First-principles data

According to DFT (r2SCAN), Ca₂MgSe₃ [P3̄m1] (remark: without LO-TO splitting) has a top zone-centre optical mode of 290 cm-1. At the SevenNet-0 (machine-learned potential) level, LiCdBiF₆ [P3] (remark: without LO-TO splitting) shows a top zone-centre optical mode of 407 cm-1. At the PET-OMat-S (machine-learned potential) level, VWB₄ [Immm] (remark: without LO-TO splitting) shows a top zone-centre optical mode of 866 cm-1. At the MACE-MPA-0 (machine-learned potential) level, Nb3B4 [Immm] (-0.8% biaxial strain in the (100) plane) (remark: without LO-TO splitting) shows a top zone-centre optical mode of 758 cm-1. According to PET-MAD-S 1.6 (machine-learned potential), CsKBr₂ [R3̄m] (remark: without LO-TO splitting) has a top zone-centre optical mode of 122 cm-1. At the DFT (r2SCAN) level, ScGaAl₂N₄ [P3m1] (6 GPa) (remark: without LO-TO splitting) shows a top zone-centre optical mode of 813 cm-1. At the DFT-PBEsol level, aluminium oxide [Pnma] (remark: without LO-TO splitting) shows a top zone-centre optical mode of 920 cm-1. In the lab, Al2O3 (corundum, R-3c) shows a highest zone-centre phonon of 751 cm⁻¹ (ceramic, Raman backscattering). At the DFT-PBEsol level, ScAlN2 [R3m] (+1% uniaxial strain along [0001]) (remark: without LO-TO splitting) shows a top zone-centre optical mode of 678 cm-1.